| compound | symmetry | system | lab value | theory | remark | result |
|---|---|---|---|---|---|---|
| ordered Li3As0.5P0.5 | P-6m2 | - | - | PBEsol | - | ΔH_f -0.7 eV per atom |
| Ca3BiO6 | R-3 | on the lattice of Sr3BiO6 | - | SCAN | - | mean density of states in a window of roughly ±0.2 eV centred on E_F 1.472 states/eV per atom |
| Ta2Cd | Fmmm | - | - | PET-MAD-S 1.6 (machine-learned potential) | - | ΔH_f 0.1 eV per atom |
| ZrNb3CrN5 | Imm2 | - | - | r²SCAN | - | theoretical band gap 0.0 eV |
| AsSeBr | P63mc | - | - | HSE06+D3 | - | density ρ 4.990 g/cm^3; avg. NN distance r_NN 2.659 angstrom; cell parameter a 3.746 angstrom; unit-cell parameter c 12.80 angstrom; average distance from the As site to its 6 nearest neighbors 2.697 angstrom |
| C3H20N4O10 | Fmm2 | at 4 GPa | C3H20N4O10 (Fmm2) at ambient pressure: volume = 8.10 Å³/atom (diffraction) | rVV10 | - | mean atomic volume 7 Å³ per atom |
| TlInSn2Bi2 | Pc | - | - | HSE06 | doubtful | mean density of states in a window of roughly ±0.4 eV centred on E_F 0.422 states/eV per atom |
| ordered Mg0.5Cd0.5Te | R3m | - | - | PBEsol | - | ΔH_f -0.6 eV per atom |
| Ti3Ru5 | P4/mmm | - | - | PET-OMat-S (machine-learned potential) | - | lowest zone-center optical phonon frequency (negative if imaginary) 43.18 cm⁻¹ |
| CdGa4Sb4Se | Cm | - | - | HSE06 | - | theoretical E_g (direct) 0.721 eV; hole effective mass (harmonic mean over directions) 0.102 m_0 |
| ZrTaGaC | P63mc | - | - | r²SCAN | - | density ρ 9.525 g/cm^3; avg. NN distance r_NN 2.376 angstrom |
| FeIn3 | P42/mnm | - | - | HSE06 | doubtful: a missing or small moment may come from starting with too little spin, or none; without LO-TO splitting | highest optical phonon frequency at Γ 266 cm⁻¹ |
| ordered Sc0.25In0.25Al0.5N | P4/mmm | on the lattice of ScInGa2N4 | - | HSE06+BSE | - | n(589 nm) with excitonic effects 2.781 |
| TaSe5 | Cmcm | +1% biaxial strain in the (100) plane | - | HSE06+D3(BJ) | - | theoretical band gap 0.0 eV |
| V5CdC2 | Immm | - | - | PET-OMat-S (machine-learned potential) | without LO-TO splitting | highest optical phonon frequency at Γ 641 cm⁻¹ |
| Ni2Au3CuSn6 | P-31m | P-31m order with 33% unlike pairs | - | PBEsol | - | mean atomic volume 20 Å³ per atom |
| ordered Zr0.8Ti0.2Se | C2/m | - | - | r²SCAN | - | ΔH_f -1.3 eV per atom |
| NiPdIn2 | Pmmm | Pmmm order | - | PBEsol | - | mean density of states in a window of roughly ±0.4 eV centred on E_F 0.424 states/eV per atom |
| Fe4PtMn3 | C2/m | - | - | PBEsol+DMFT | - | largest paramagnetic-state d-shell local moment at long times 1.225 μ_B; max. instantaneous d moment 2.412 μ_B; mass enhancement m*/m 2.284 |
| RuIrCo4 | C2/m | - | - | SevenNet-l3i5 (machine-learned potential) | - | ΔH_f 0.4 eV per atom |
| ordered Mo0.5W0.5Co2Ni | Cmmm | +2.4% biaxial strain in the (010) plane, other dimensions held | - | HSE12+SOC | - | mean density of states in a window of roughly ±0.2 eV centred on E_F 0.335 states/eV per atom |
| Li2TaBiSe6 | R-3 | - | - | PET-OMat-S (machine-learned potential) | - | ΔH_f -0.6 eV per atom |
| BaMoAsO6 | P312 | - | - | PBEsol | doubtful | mean atomic volume 14 Å³ per atom |
| Fe6Co | R-3m | at 4.5 GPa | - | MEAM (force field) | - | mean atomic volume 11 Å³ per atom |
| ZrCo2Sb | P63/mmc | - | - | PBEsol | - | mean atomic volume 15 Å³ per atom |
| PbSn2Mg2Te5 | I4mm | +3% uniaxial strain along [110] | - | PBEsol | - | energy relative to the unstrained structure 8.435 meV/atom; axial stress under uniaxial loading (tensile positive) 2.857 GPa |
| Fe2RhMn3Ni2 | R3m | - | - | PBEsol | doubtful | mean density of states in a window of roughly ±0.2 eV centred on E_F 1.247 states/eV per atom; spin polarization near E_F -9.86 %; largest local magnetic moment (spin contribution) 1.739 μ_B |
| MgGa2SnN4 | Pmm2 | - | - | PBEsol | without LO-TO splitting | highest optical phonon frequency at Γ 677 cm⁻¹ |
| Au6Si | P4/mmm | - | - | BEEF-vdW | doubtful | mean density of states in a window of roughly ±0.2 eV centred on E_F 0.322 states/eV per atom |
| Mn4NiC2As | P-6m2 | +1.6% biaxial strain in the (11-20) plane, other dimensions held | - | PBEsol+DMFT | - | largest paramagnetic-state d-shell local moment at long times 2.004 μ_B; max. instantaneous d moment 2.636 μ_B |
| CO2 | P42/mnm | at 2 GPa | - | MVS | - | m_e* 0.72 m_0 |
| calcium orthovanadate | C2/m | - | - | PBEsol | - | hole effective mass (harmonic mean over directions) 2.201 m_0 |